DFT results

orthorhombic CO2 (Pbcn, No. 60), under 2 GPa pressure; LDA; volume: 11 Å³ per atom; vs experimental value: CO2 (Pa-3) at ambient pressure: volume 14.82 Å³/atom (150 K, diffraction)
orthorhombic Yb3Ag2HgGe3 (Imm2, No. 44); MS-PBEl; density of states within about 0.4 eV of the Fermi level: 0.480 states/eV per atom
MnFe7 (Fm-3m); r2SCAN+rVV10; spin polarisation near the Fermi level: -63.73 %; largest spin moment on one atom: 3.542 μB
tetragonal BaBiSe2F (P4/nmm, No. 129); evGW0@r2SCAN; calculated band gap: 0.8 eV
orthorhombic Cu2SnGeO6 (Pmm2, No. 25), -1% (001) biaxial strain; r2SCAN+D3(BJ); lattice constant a: 3.046 Å; lattice constant b: 7.701 Å; lattice constant c: 4.997 Å; density: 5.871 g/cm³; mean distance to the nearest neighbour: 1.878 Å; shortest distance from Sn to its first shell of neighbours: 1.953 Å
tetragonal RhPdIn2 (P4/mmm, No. 123), P4/mmm site ordering, fraction of unlike pairs = 67%; r²SCAN; formation energy: -0.5 eV per atom
hexagonal Ag2PbGeO4 (P-6m2, No. 187), constrained to the Ag2PbSnO4 lattice; r²SCAN; calculated band gap: 0.6 eV
tetragonal Ca2CuGa3Al4 (P-4m2, No. 115); r2SCAN+rVV10; volume: 19 Å³ per atom
tetragonal Ni12MgSi3 (P4/mmm, No. 123); PBEsol; bulk modulus: 212 GPa
orthorhombic V2Cu (Fmmm, No. 69), +1.6% (001) biaxial strain; PBEsol; volume: 13 Å³ per atom
tetragonal CaIn2Te4 (I422, No. 97); MS-B86bl; formation energy: -0.7 eV per atom
double perovskite Ba2MgUO6, +3% (111) biaxial strain; r2SCAN+SOC; volume: 15 Å³ per atom
monoclinic HgN6 (P2_1/c, No. 14), -1.5% (100) biaxial strain; HSE06+D3(BJ); calculated band gap: 3.6 eV
tetragonal NaZn2AlSe4 (I-42m, No. 121); r²SCAN; bulk modulus: 52 GPa
Mn2Co3PtNi2 (Pmm2); r²SCAN; bulk modulus: 184 GPa
cubic Nb (Im-3m, No. 229), under uniaxial strain of -1% in the [001] direction; LAK; volume: 19 Å³ per atom; vs experimental value: unstrained Nb (Im-3m): volume 17.98 Å³/atom (diffraction)
hexagonal Hf4CrAlN2 (P-6m2, No. 187); MACE-MPA-0 (machine-learned potential); formation energy: -0.9 eV per atom
trigonal Cd2Zn2SSe3 (P3m1, No. 156); HSE06; calculated band gap: 2.0 eV
rhombohedral Ti7Mo6 (R-3m, No. 166), -0.75% (0001) biaxial strain; PBEsol; density of states within about 0.4 eV of the Fermi level: 1.043 states/eV per atom; energy relative to the unstrained cell: 2.125 meV/atom; mean in-plane stress, positive in tension: -2.410 GPa
hexagonal Zr6NiSn2 (P-62m, No. 189); r²SCAN; formation energy: -0.5 eV per atom
monoclinic Mg2CdZnS4 (Cm, No. 8), ordered Cm structure; PBEsol; hole mass (harmonic mean over directions): 0.477 m_e
trigonal InAl3N2P2 (P3m1, No. 156); PET-OMat-S (machine-learned potential); formation energy: -0.4 eV per atom
monoclinic Hg3Cu7 (C2/m, No. 12), uniaxial ε_[001] = +3%, ε_⊥ = 0; PET-OMAD-S (machine-learned potential); energy relative to the unstrained cell: 6.315 meV/atom; uniaxial stress, positive in tension: 4.510 GPa
trigonal BaCa2CuSi2O8 (P-3m1, No. 164); MGGAC; density of states within about 0.4 eV of the Fermi level: 0.184 states/eV per atom; spin polarisation near the Fermi level: -100 %; largest spin moment on one atom: 0.769 μB
monoclinic C4H2N4S4 (C2/c, No. 15), under 6 GPa pressure; HSE06+D3; lattice constant a: 8.873 Å; lattice constant b: 4.476 Å; lattice constant c: 16.62 Å; density: 2.397 g/cm³; mean distance to the nearest neighbour: 1.355 Å; shortest distance from H to its first shell of neighbours: 1.080 Å; vs experimental value: C4H2N4S4 (C2/c): a = 9.706, b = 4.898, c = 18.008 Å (single crystal, 291 K, single-crystal X-ray diffraction, on the paper's own axes)
tetragonal Cr8InGa (P4/m, No. 83); r²SCAN; density of states within about 0.2 eV of the Fermi level: 0.099 states/eV per atom; largest spin moment on one atom: 2.354 μB
monoclinic SnHfO4 (Cc, No. 9); LDA; calculated band gap: 3.8 eV
tetragonal Fe7Al (I4/mmm, No. 139), +3.6% (001) biaxial strain; r²SCAN; density of states within about 0.2 eV of the Fermi level: 0.644 states/eV per atom; spin polarisation near the Fermi level: -47.52 %; largest spin moment on one atom: 2.750 μB; orbital moment of the most magnetic element: 0.044 μB; energy relative to the unstrained cell: 20.75 meV/atom; mean in-plane stress, positive in tension: 7.082 GPa
tetragonal Al5N2P2Sb (I-4m2, No. 119); vdW-DF3-opt1; calculated band gap: 0.0 eV
tetragonal Au2SnSb (P4/mmm, No. 123); r²SCAN; volume: 23 Å³ per atom
tetragonal Ta4GaB (P4/mcc, No. 124); r²SCAN; formation energy: -0.5 eV per atom
rhombohedral Ba6Mo2N6O (R-3, No. 148); PBEsol (remark: doubtful); formation energy: -1.0 eV per atom